First-principles data

With mBEEF, we obtain for In2MnHf2S6 (space group C2/m) a largest local spin magnetic moment μ_spin of 4.418 μ_B. With HSE06 hybrid DFT, we obtain for NiRh2Cs2S4 (space group Fmmm, no. 69) a largest local spin magnetic moment μ_spin of 0.714 μ_B. With HSE06 hybrid DFT, we obtain for a (110) slab of VMgO3 (space group Cmcm, no. 63) (slab thickness = 9.3 Å) a computed bandgap energy of 3.55 eV. With SCAN+rVV10, we obtain for neutral antisite Se on the Al sublattice (Se_{Al}) in AlInSe2 (space group R3m, no. 160) (28 atoms/cell) a computed HOMO-LUMO energy gap ΔEHL of 0.000 eV. With DFT (PBEsol), we obtain for a neutral Te vacancy (V_{Te}) (site 2 of 2) in PdBaTe (space group P-6m2, no. 187) (supercell size: 36 atoms, reference: pure elements) a formation energy of 4.05 eV. With CHGNet 0.3.0+D3(BJ) (machine-learned potential), we obtain for Pt7MoN16 (space group P1, no. 1) (closely spaced dopants) a pair binding energy (negative = bound) of 0.016 eV. Calculations on a neutral Ge vacancy (V_{Ge}) in CuBa2GeSi2 (space group Fmmm, no. 69) (supercell size: 24 atoms, reference: pure elements) with r²SCAN+SOC (remark: doubtful: it includes the strain energy of another functional's geometry) yield a formation energy of 2.29 eV. Calculations on a neutral In vacancy (site 3 of 3) in In3Ga4AlN8 (space group R3m) (48-atom cell, from the pure elements) with r2SCAN meta-GGA yield a formation energy of 5.94 eV. Calculations on a neutral Ga vacancy (V_{Ga}) (site 1 of 2) in AlGa3P2As2 (space group Fmm2, no. 42) (supercell size: 32 atoms, reference: pure elements) with HSE06 hybrid DFT (remark: doubtful: it includes the strain energy of another functional's geometry) yield a formation energy of 4.92 eV. With r2SCAN meta-GGA, we obtain for GaPt2YGe (space group P4/nmm, no. 129) a DOS within ~0.2 eV of EF of 0.518 states/eV per atom. Calculations on a (010) slab of TlGeI3 (space group Pnma, no. 62) (slab thickness = 4.3 Å) with r2SCAN meta-GGA yield an electron affinity of 3.28 eV. Calculations on a Zn-on-Cu substitution (Zn_{Cu}) in copper aluminum diselenide (space group P42/m, no. 84) (substituted fraction x = 1/8) with HSE06 hybrid DFT yield a unit-cell edge length a of 6.183 angstrom, a c lattice constant of 6.163 angstrom and a relative variation of the volume per atom of 2.287 %. With DFT (PBEsol), we obtain for GaCoMo (space group F-43m, no. 216) a formation enthalpy of -0.15 eV atom⁻¹. With WC, we obtain for a (001) slab of Nb2TaSi6 (space group C222, no. 21) (slab thickness = 13.1 Å) (remark: doubtful: it includes the strain energy of another functional's geometry) a surface energy σ of 2.52 J m-2. Calculations on a Ru-on-Sn substitution (Ru_{Sn}) in L12 SnPd3 (substituted fraction x = 1/8) with r²SCAN+rVV10 yield an energy of substitution of 3.16 eV. With MS0, we obtain for a La-on-Zr substitution (La_{Zr}) in cubic zirconium vanadate (space group Pa-3, no. 205) (substituted fraction x = 1/4) (remark: doubtful: it includes the strain energy of another functional's geometry) an energy of substitution of 2.70 eV. With r2SCAN meta-GGA, we obtain for a Pd-on-Pt substitution (Pd_{Pt}) in PtIrTiMg (space group I-4m2, no. 119) (substituted fraction x = 1/8) a unit-cell edge length a of 4.174 angstrom, a c lattice constant of 6.894 angstrom, an average bond length at the dopant site (12 nearest neighbors) of 2.787 angstrom and a relative variation of the volume per atom of 0.028 %. With HSE06 hybrid DFT, we obtain for a (101) slab of In2Rh (space group I4/mcm, no. 140) (slab thickness = 6.4 Å) a work function Φ of 4.41 eV. With BEEF-vdW, we obtain for Bi2FeMgO6 (space group R3, no. 146) a DOS within ~0.4 eV of EF of 0.360 states/eV per atom, a degree of spin polarisation around EF of -92.19 % and a largest local spin magnetic moment μ_spin of 1.645 μ_B. Calculations on a slab cut parallel to the (001) plane of AgMg2Sr (thickness ≈ 13 Å, Cd substituted for the outermost Mg) with PBEsol+D3(BJ) (remark: doubtful) yield a DOS within ~0.2 eV of EF of 0.537 states/eV per atom. Calculations on SnCd2Cu2Ag2GeSe8 (space group C2, no. 5) with DFT (PBEsol) yield a formation enthalpy of -0.30 eV atom⁻¹. With r2SCAN meta-GGA, we obtain for the (110) surface of Ba2Ta2O7 (space group C2/m) (6.2 Å film) an IP of 6.16 eV. With PET-OMat-S (machine-learned potential), we obtain for a (001) slab of Pt4Rh5 (space group I4/mmm, no. 139) (slab thickness = 5.8 Å) a surface energy σ of 2.21 J m-2. With r2SCAN meta-GGA, we obtain for GaAg3Au3 (space group P63/m, no. 176) a DOS within ~0.4 eV of EF of 0.265 states/eV per atom. With HSE06 hybrid DFT, we obtain for AlW2Ti2C3 (space group P63mc, no. 186) a C33 of 406.9 GPa, a C44 of 187.3 GPa and a ν (Hill average) of 0.205. Calculations on aluminum niobate (space group P21212, no. 18) with SevenNet-l3i5 (machine-learned potential) yield a volume per atom of 10.6 Å³ per atom. Calculations on VY3O6 (space group R-3, no. 148) with BEEF-vdW yield a largest local spin magnetic moment μ_spin of 1.858 μ_B. With DFT (PBEsol), we obtain for neptunium antimonide (space group Fm-3m, no. 225) a DOS within ~0.4 eV of EF of 3.517 states/eV per atom, a degree of spin polarisation around EF of 94.79 % and a largest local spin magnetic moment μ_spin of 3.603 μ_B. When it is measured, the ordered moment is 2.5 μB (polycrystal, for Np). Calculations on a Co-on-Cu substitution (Co_{Cu}) in copper(I) dicyanamide (space group Cmcm, no. 63) (substituted fraction x = 1/8) with r²SCAN+D3(BJ) yield a total spin magnetic moment of the cell of 2 μ_B and a largest local spin magnetic moment μ_spin of 1.688 μ_B. Calculations on a (11-20) slab of CuKTe (space group P63/mmc, no. 194) (slab thickness = 6.6 Å) with HSE06 hybrid DFT yield a surface energy σ of 0.32 J m-2. Calculations on a (111) slab of GaPu3 (space group Pm-3m, no. 221) (slab thickness = 5.1 Å) with HSE06 hybrid DFT (remark: not the ground state) yield a DOS within ~0.2 eV of EF of 0.516 states/eV per atom and a degree of spin polarisation around EF of -26.49 %. Calculations on an In-on-Ir substitution (In_{Ir}) (site 2 of 2) in Al16Ir7Ti6 (space group Fm-3m, no. 225) (substituted fraction x = 1/7) with HSE06 hybrid DFT yield a DOS within ~0.4 eV of EF of 0.205 states/eV per atom.